{"compound": "TiMoHfC3", "space_group": "P3m1, trigonal", "method": "optB88-vdW", "volume [A^3/atom]": 14}
{"compound": "Li12Bi3Sb", "space_group": "Pm-3m", "method": "MACE-MPA-0 (machine-learned potential)", "K_0 [GPa]": 28}
{"compound": "MoIr3", "space_group": "P63/mmc", "method": "LDA", "heat of formation [eV atom⁻¹]": -0.4}
{"compound": "cubic Na3Sb", "system": "+1% strain along the [001] axis, no transverse cell relaxation", "method": "HSE06", "calculated E_gap [eV]": 1.0, "measured": "unstrained Na3Sb (α, P63/mmc): band gap = 1.1 eV"}
{"compound": "SrCuO2", "space_group": "Cmcm, orthorhombic", "system": "-1% (010) biaxial strain", "method": "PBEsol", "energy difference ΔE with respect to the unstrained lattice [meV per atom]": 1.455, "direction-averaged in-plane stress σ_ip (positive for tension) [GPa]": -1.577}
{"compound": "Mn3Co", "space_group": "Pmmm, orthorhombic", "method": "PBEsol", "remark": "doubtful", "heat of formation [eV atom⁻¹]": 0.0}
{"compound": "LuWO4", "space_group": "P2/c", "method": "LDA", "density of electronic states g(E) within roughly 0.4 eV on either side of the Fermi level [states/eV per atom]": 0.439}
{"compound": "VNb2Mn3", "space_group": "P4/mmm, tetragonal", "method": "PBEsol", "elastic constant C33 [GPa]": 468.6, "elastic constant C44 [GPa]": 67.12, "VRH Poisson's ratio": 0.321, "isotropic aggregate V_P [km s⁻¹]": 6.660, "polycrystalline shear wave velocity [km s⁻¹]": 3.419, "θ_D^el [K]": 483.8}
{"compound": "Sb2AlAs3", "space_group": "P-3m1, trigonal", "method": "PBEsol", "heat of formation [eV atom⁻¹]": 0.0}
{"compound": "CaAl2Si2O8", "space_group": "P-3", "method": "rigid-ion Morse (force field)", "volume [A^3/atom]": 12, "measured": "CaAl2Si2O8 (P-1): volume = 12.85 Å³/atom (diffraction)"}
{"compound": "RbLiGeF6", "space_group": "P312, trigonal", "method": "SCAN+rVV10", "remark": "doubtful", "harmonic average of the effective mass of holes over crystal directions [m_0]": 7.200}
{"compound": "AgBiOSe", "space_group": "P4/nmm", "method": "r2SCAN", "harmonic average of the effective mass of holes over crystal directions [m_0]": 0.457}
{"compound": "Mg4RhAu", "space_group": "P4/mmm, tetragonal", "method": "PBEsol", "K_0 [GPa]": 69}
{"compound": "wolframite-type MgMoO4", "space_group": "P2/c", "system": "-2.4% biaxial strain in the (001) plane", "method": "PBEsol", "energy difference ΔE with respect to the unstrained lattice [meV per atom]": 9.927, "direction-averaged in-plane stress σ_ip (positive for tension) [GPa]": -6.328}
{"compound": "ordered YTe0.5Se0.5", "space_group": "R3m, rhombohedral", "system": "+1.5% strain along the [11-20] axis, no transverse cell relaxation", "method": "HSE06", "calculated E_gap [eV]": 0.0}
{"compound": "Ba2Bi2O2TeS2", "space_group": "C2/m, monoclinic", "method": "PBEsol", "mean clamped-ion dielectric constant": 8.958, "long-wavelength index of refraction (isotropic average)": 2.993}